DFT results

We ran HSE06 on SrGeCl [R-3m, no. 166] and found that its mean atomic volume is 30 Å^3/atom. When Na<sub>2</sub>K<sub>2</sub>OSe [P4mm, no. 99] is calculated with Hartree-Fock, the mean atomic volume is 24 Å^3/atom. When Cs4Au2PSb [Amm2] is calculated with r²SCAN (remark: without LO-TO splitting), the highest phonon wavenumber at q = 0 (without LO–TO splitting) is 300 cm⁻¹. We ran TM on RuHfBr<sub>6</sub> [P-31m, no. 162] (remark: doubtful: it includes the strain energy of another functional's geometry) and found that its enthalpy of formation is -1.2 eV atom⁻¹. When NbScO<sub>4</sub> [C2/m, no. 12] (fixed AlNbO<sub>4</sub> cell) is calculated with HISS, the calculated minimum direct energy gap is 6.505 eV. Measurements on unstrained NbScO4 (monoclinic wolframite-type, P2/c) find a band gap of 4.8 eV (powder, UV-vis diffuse reflectance). When GaPdNb<sub>6</sub> [Pm-3, no. 200] is calculated with PET-OMat-S (machine-learned potential) (remark: without LO-TO splitting), the highest phonon wavenumber at q = 0 (without LO–TO splitting) is 247 cm⁻¹. When NbAlBa<sub>2</sub>O<sub>6</sub> [Fm-3m, no. 225] (1.5 GPa) is calculated with r²SCAN, the ε(0) is 26. When InHfS<sub>2</sub> [R-3m, no. 166] is calculated with r²SCAN, the enthalpy of formation is -1.3 eV atom⁻¹.